crystal & space group & method & remark & result & experiment \\
\hline
orthorhombic RbNa$_{2}$AgSO & Pmn2$_{1}$, No. 31 & vdW-DF3-opt2 & - & electron effective mass 0.60 m_e & - \\
rhombohedral Sn$_{2}$GePb$_{7}$ & R3m, No. 160 & MACE-MPA-0 (machine-learned potential) & - & formation energy 0.3 eV/atom & - \\
hexagonal SrSe & P6$_{3}$/mmc, No. 194 & r2SCAN & - & volume 31 Å³/atom & SrSe (Fm-3m): volume = 30.23 Å³/atom (diffraction) \\
tetragonal CaZnO$_{2}$ & P4/mmm, No. 123 & MACE-MPA-0 (machine-learned potential) & without LO-TO splitting & highest zone-center phonon 541 cm-1 & - \\